First-principles data

bismuth sulfide (R-3m) was studied in PET-OMat-S+D3(BJ) (machine-learned potential), where its bulk modulus B equals 36 GPa. Measurements on Bi2S3 (Pnma) find a bulk modulus of 38.9 GPa (powder, pressure-volume equation of state).
Within PBE, bcc iron is found to have a bulk modulus B of 192 GPa. As measured, it has a bulk modulus of 172 GPa (polycrystal, 298 K).